Computed values

Calculations on FeBe3 (space group P4/mmm) (+1.6% uniaxial strain along [110]) with DFT (PBEsol) (remark: not the ground state) yield a cell parameter a of 3.217 Å, a lattice parameter c of 3.213 Å, a density of 4.138 g/cm^3, an average nearest-neighbor distance of 2.262 Å, a shortest bond length from Fe to its first coordination sphere of 2.262 Å and a longest Fe bond length in the first coordination shell of 2.287 Å. Calculations on InGa2AlAs4 (space group Pmm2) (+0.8% biaxial strain in the (001) plane) with r2SCAN meta-GGA yield a lowest optical phonon frequency at Γ (imaginary shown as negative) of 57.55 cm⁻¹. With HSE06 hybrid DFT, we obtain for CaIn2PbBr6 (space group R3) (+3% uniaxial strain along [0001]) a computed band gap of 3.8 eV. Calculations on AlBNAs (space group R3m) (-3% biaxial strain in the (11-20) plane) with PET-OMAD-S (machine-learned potential) yield an energy difference ΔE with respect to the unstrained lattice of 24.08 meV atom⁻¹ and a mean biaxial stress (tension positive) of -10.97 GPa. With HSEsol, we obtain for ordered GeS0.8Te0.2 (space group C2/m) a computed lowest direct bandgap of 0.214 eV. Calculations on MgYSn2 (space group I4/mmm) with HSE06 hybrid DFT yield an E_form of -0.5 eV per atom. With PBEsol+DMFT, we obtain for FeGa (space group Cmcm) (remark: not the ground state) a largest paramagnetic-state d-shell local moment at long times of 1.591 μ_B, a largest instantaneous d-shell magnetic moment of 2.215 μ_B and a QP mass enhancement of 3.837. With r2SCAN meta-GGA, we obtain for CaPdO3 (space group C2/m) a mean bond length between the Ca site and its 9 nearest neighbours of 2.626 Å. Calculations on HfZr5In3N3 (space group Cm) with HSEsol yield a computed band gap of 0.0 eV. In the lab, Rb2Se (Fm-3m) shows a volume of 42.97 Å³/atom (diffraction). Calculations on Rb2Se (space group Fdd2) with r2SCAN meta-GGA yield a cell volume per atom of 41 Å^3/atom. With optB88-vdW, we obtain for TiRu2PtAl2 (space group Cmmm) (remark: without LO-TO splitting) an ω_max(Γ) of 341 cm⁻¹. Calculations on GaAl7N4Sb4 (space group R3m) with r²SCAN+D3(BJ)-ATM (remark: doubtful: it includes the strain energy of another functional's geometry) yield an E_form of -0.5 eV per atom. With DFT-LDA, we obtain for FeCu2In4 (space group I4/mmm) (remark: not the ground state; doubtful: it includes the strain energy of another functional's geometry) an E_form of 0.2 eV per atom. With HSE06 hybrid DFT, we obtain for Cd5Mn3Se4Te4 (space group R3m) (remark: not the ground state) a magnetic moment per atom of 0.9 μ_B/atom. Calculations on CdHg4Se3Te2 (space group Imm2) with B3PW91 yield a computed lowest direct bandgap of 0.308 eV. Calculations on B4P3Sb (space group P3m1) (+1% uniaxial strain along [1-100], other dimensions held) with HSE12s yield a computed lowest direct bandgap of 1.782 eV, an energy difference ΔE with respect to the unstrained lattice of 1.470 meV atom⁻¹ and a uniaxial stress (+ tensile, − compressive) of 3.595 GPa. In the lab, unstrained BN (F-43m) shows a highest zone-centre phonon of 1054 cm⁻¹. Calculations on BN (space group F-43m) (-0.5% uniaxial strain along [111]) with DFT (PBEsol) (remark: without LO-TO splitting) yield an ω_max(Γ) of 1063 cm⁻¹. With SevenNet-l3i5 (machine-learned potential), we obtain for Sc4Pt3 (space group R-3m) a bulk modulus K of 83 GPa. With r2SCAN meta-GGA, we obtain for Ru3CuAl4 (space group P4/mmm) an ab-plane electron-phonon resistivity at room temperature of 8.539 μΩ·cm, a ρc (phonon-limited, 300 K) of 16.52 μΩ·cm, an electron-phonon interaction constant lambda of 0.203 and an electron mean free path at room temperature of 14.76 nm. With r²SCAN+rVV10, we obtain for CuSn3O4 (space group Pmm2) a cell volume per atom of 17 Å^3/atom. With r2SCAN meta-GGA, we obtain for TiRu7 (space group P-6m2) a cell volume per atom of 14 Å^3/atom. With r²SCAN+D4, we obtain for Ag2Al2STeSe2 (space group C2) (-1% biaxial strain in the (001) plane) a computed lowest direct bandgap of 1.861 eV. Calculations on ZrTaNb4N6 (space group P-6m2) with DFT (PBEsol) yield a ρ(300 K) of 24 μΩ·cm. With r2SCAN meta-GGA, we obtain for ordered Cd0.5Zn0.5Te (space group Pmm2) (+2% biaxial strain in the (001) plane, other dimensions held) an energy difference ΔE with respect to the unstrained lattice of 7.267 meV atom⁻¹ and a mean biaxial stress (tension positive) of 1.752 GPa.